First-principles data

crystal & symmetry & system & method & result & lab value \\
\hline
monoclinic Ni$_{4}$Sn$_{3}$Sb & Cm & - & DFT (PBEsol) & lattice constant a 7.835 Å; lattice constant b 10.03 Å; lattice constant c 3.930 Å; density 8.842 g/cm³; mean distance to the nearest neighbour 2.540 Å; β of the conventional cell 119.9 ° & - \\
rhombohedral PbZrO$_{3}$ & R-3c & - & DFT (PBEsol) & volume 14.0 Å³ per atom & PbZrO3 (Pbam): volume = 14.25 Å³/atom (300 K, diffraction) \\
tetragonal CsSrBi & P4/nmm & at 1 GPa & r2SCAN meta-GGA & median energy of the optical transitions 3.596 eV & - \\
trigonal Mg$_{3}$Pd$_{4}$Cd$_{2}$ & P-3m1 & - & DFT-LDA & density of states within about 0.2 eV of the Fermi level 0.349 states/eV per atom & - \\